Computed values

Calculations on WVMo$_2$S$_8$ (P$\bar{6}$m2, hexagonal) with HISS yield a largest local magnetic moment (spin contribution) of 1.146 μ_B.
Calculations on Zn$_5$NiO$_6$ (C2/m, monoclinic) (strained +1.5% in shear between [100] and [010]) with PBEsol yield a largest local magnetic moment (spin contribution) of 1.530 μ_B, a strain-induced change in total energy of 0.472 meV atom⁻¹ and a stress in shear of 1.056 GPa.
Calculations on Ba$_2$CoO$_3$ (Immm, orthorhombic) with PBEsol (remark: doubtful) yield a largest local magnetic moment (spin contribution) of 1.349 μ_B.
Calculations on Fr$_2$MoAgI$_6$ (Fm$\bar{3}$m, cubic) with PBEsol yield a largest local magnetic moment (spin contribution) of 2.371 μ_B.
Calculations on Ca2CoO3 (P-3m1) with r2SCAN+rVV10 yield a largest local magnetic moment (spin contribution) of 2.648 μ_B.
As measured, MnGa2O4 (spinel, Fd-3m) has an ordered moment of 3.6 μB (for Mn, Mn2+ on tetrahedral A sites, neutron diffraction). With EV93, we obtain for MnGa$_2$O$_4$ (I$\bar{4}$, tetragonal) a largest local magnetic moment (spin contribution) of 4.454 μ_B.
Experimentally, unstrained NiO (NaCl type, rhombohedrally distorted, R-3m) has an ordered moment of 1.8 μB (for Ni). Calculations on NiO (R$\bar{3}$m, rhombohedral) (under uniaxial strain of -1% in the [1$\bar{1}$00] direction) with PBEsol+SOC yield a largest local magnetic moment (spin contribution) of 1.257 μ_B and a maximum on-site orbital magnetic moment (absolute value) of 0.120 μ_B.
Calculations on Sr$_2$MnSnO$_6$ (I4/m, tetragonal) with r2SCAN yield a largest local magnetic moment (spin contribution) of 2.624 μ_B.
Calculations on RbNiBiF$_6$ (P3, trigonal) with optPBE-vdW yield a largest local magnetic moment (spin contribution) of 1.675 μ_B.
With HSE06, we obtain for Mn$_3$HgTe$_4$ (R3m, rhombohedral) (remark: not the ground state) a largest local magnetic moment (spin contribution) of 4.707 μ_B.
Calculations on hexagonal Gd$_2$O$_3$ (P$\bar{3}$m1, trigonal) (-1.2% isotropic strain within the (10$\bar{1}$0) plane) with PBEsol yield a largest local magnetic moment (spin contribution) of 6.838 μ_B, a strain-induced change in total energy of 1.769 meV atom⁻¹ and an avg. in-plane stress (+ = tension) of -1.700 GPa.
Calculations on CuZnHgBO$_4$ (I$\bar{4}$, tetragonal) with HSE06 yield a largest local magnetic moment (spin contribution) of 0.002 μ_B.
With MGGAC, we obtain for Cu$_2$CoCrO$_4$ (C2/m, monoclinic) (+2.4% isotropic strain within the (001) plane) a largest local magnetic moment (spin contribution) of 2.824 μ_B.
With vdW-DF-C09, we obtain for CoNbVO$_6$ (P1, triclinic) a largest local magnetic moment (spin contribution) of 2.527 μ_B.
Calculations on Rb2MnF4 (I4/mmm) with HISS yield a largest local magnetic moment (spin contribution) of 4.462 μ_B.
With PBEsol, we obtain for FeAuF$_6$ (R$\bar{3}$, rhombohedral) a largest local magnetic moment (spin contribution) of 3.477 μ_B.
With HSE06, we obtain for Ca$_3$FeCu$_2$O$_6$ (C2/m, monoclinic) a largest local magnetic moment (spin contribution) of 2.734 μ_B and an energy of mixing ΔE$_{mix}$ (reference states: CaCuO$_2$ and CaFeO$_2$, both in space group P4/mmm) of -34.31 meV atom⁻¹.
With HISS, we obtain for PtNO$_2$F$_6$ (Cmmm, orthorhombic) (under 3 GPa) a largest local magnetic moment (spin contribution) of 0.551 μ_B.
Calculations on orthorhombic CuGeO$_3$ (Pmma, orthorhombic) (-1% isotropic strain within the (001) plane) with optB86b-vdW+U (remark: not the ground state) yield a largest local magnetic moment (spin contribution) of 0.758 μ_B.
With MS1, we obtain for BaIrPdO$_6$ (P312, trigonal) a largest local magnetic moment (spin contribution) of 1.396 μ_B.
With TASK, we obtain for CoGa2Se4 (I-42m) (+1.5% biaxial strain in the (001) plane) a largest local magnetic moment (spin contribution) of 2.495 μ_B.
Calculations on CuSnO$_3$ (Pnma, orthorhombic) with r2SCAN yield a largest local magnetic moment (spin contribution) of 0.669 μ_B.
With HISS, we obtain for TiAgF$_6$ (P$\bar{1}$, triclinic) a largest local magnetic moment (spin contribution) of 0.767 μ_B.
Calculations on La$_6$CoO$_{12}$ (R$\bar{3}$, rhombohedral) with optB88-vdW yield a largest local magnetic moment (spin contribution) of 1.530 μ_B.
Measurements on Sr3Fe2O5 (Immm) find an ordered moment of 2.76 μB (for Fe, at 1.4 K, by neutron diffraction, on a powder). Calculations on Sr$_3$Fe$_2$O$_5$ (Immm, orthorhombic) (under 6 GPa) with HSE06 yield a largest local magnetic moment (spin contribution) of 3.533 μ_B.
Calculations on Rb$_2$VCl$_3$F (Immm, orthorhombic) (under uniaxial strain of +1.6% in the [001] direction) with r2SCAN (remark: not the ground state) yield a largest local magnetic moment (spin contribution) of 2.407 μ_B, a strain-induced change in total energy of 0.918 meV atom⁻¹ and a longitudinal stress in uniaxial tension (+) or compression (−) of 0.706 GPa.
With r2SCAN, we obtain for LiFeF6 (R-3) (+5.4% shear strain between [0001] and [11-20]) a largest local magnetic moment (spin contribution) of 2.385 μ_B, a strain-induced change in total energy of 2.502 meV atom⁻¹ and a stress in shear of 1.308 GPa.
Calculations on Cs2MoOBr5 (I4mm) with DD-PBE0 yield a largest local magnetic moment (spin contribution) of 0.492 μ_B.
Experimentally, unstrained Ni2SiO4 (Pnma) has an ordered moment of 2.08 μB (for Ni, 2 K, neutron powder diffraction). With TPSS, we obtain for Ni$_2$SiO$_4$ spinel (+3% isotropic strain within the (111) plane) a largest local magnetic moment (spin contribution) of 1.613 μ_B.
With TPSS, we obtain for K$_2$MoF$_5$ (P4/mmm, tetragonal) (remark: not the ground state) a largest local magnetic moment (spin contribution) of 2.557 μ_B.
Calculations on K$_2$CuF$_2$Br$_2$ (C2/m, monoclinic) with PBEsol+U yield a largest local magnetic moment (spin contribution) of 0.681 μ_B.
Calculations on 1T-VTe$_2$ (P$\bar{3}$m1, trigonal) with HSE12s yield a largest local magnetic moment (spin contribution) of 1.968 μ_B.